hybrid DFT (HSE06) gives BaCuSF (barium copper sulfur fluoride) (space group P4/nmm, no. 129) a theoretical smallest valence-to-conduction band separation at the same k-point of 2.82 eV, a ρ of 5.45 g/cm³ and a decomposition energy (negative if stable) of -8 meV atom⁻¹. When it is measured, the band gap is 3.2 eV (optical measurement).
hybrid DFT (HSE06) gives xenotime YPO4 (space group I41/amd) a theoretical smallest valence-to-conduction band separation at the same k-point of 8.03 eV. Experimentally, YPO4 (I41/amd) has a band gap of 8.1 eV.